formula, space group, case, method, volume per atom [Å3/atom], experiment
ordered SnSe0.5S1.5, Pmn21, -, r²SCAN+rVV10, 24.0, -
Sr2SeCl2, R-3m, -, r²SCAN+rVV10, 30.9, -
IrO2, Pa-3, -, r2SCAN, 9.7, IrO2 (P42/mnm): volume = 10.68 Å³/atom (diffraction)
MoTe0.121Se1.879, R3m, random substitutional alloy, r²SCAN+rVV10, 21.0, -
YMn0.75V0.25O3, Pnma, random substitutional alloy, r²SCAN+U, 11.3, -
Cr1.5Mo1.5Ge, Pm-3n, random substitutional alloy, r2SCAN, 14.0, -
BiInO2, P63/mmc, -, r2SCAN, 16.8, -
rhombohedral Bi2Se3, R-3m, -, r²SCAN+rVV10, 29.1, volume = 28.38 Å³/atom (diffraction)
Ag3SbTe4, C2/m, -, r²SCAN+rVV10, 26.2, -
ZnGa2SiAs4, I-42m, -, r2SCAN, 22.1, -
HfAl1.5Mn0.5, P63/mmc, random substitutional alloy, r2SCAN, 16.9, -
Mn2O(BO3), P21/c, -, r²SCAN+U, 10.3, -
Ta5Te2, I4/mmm, -, r²SCAN+rVV10, 21.1, -
Cd0.629Mg0.371Te, F-43m, random alloy, r²SCAN+rVV10, 34.1, -
Ga2(SO4)(TeO3)(OH)2, P21/m, -, r²SCAN+rVV10, 11.2, "volume = 11.27 Å³/atom (100 K, diffraction)"
silver(I) carbonate, C2/c, -, r²SCAN+rVV10, 12.3, Ag2CO3 (P21/m): volume = 12.57 Å³/atom (diffraction)
Cu0.267Ag0.733GaO2, R-3m, random substitutional alloy, r2SCAN, 11.7, -
V5S8, C2/m, -, r2SCAN, 17.4, -
PdCrO2 delafossite, -, -, r2SCAN, 11.2, -
Zr6ZnBi2, P-62m, -, r2SCAN, 22.8, -
GdTa0.375Nb0.625O4, C2/c, random alloy, r2SCAN, 12.7, -
SrNb0.75V0.25O3, Pm-3m, random substitutional alloy, r²SCAN+U, 12.9, -
Au0.254Ir0.746, Fm-3m, random substitutional alloy, r2SCAN, 15.0, -
Y2CoC, Immm, -, r²SCAN+rVV10, 20.2, -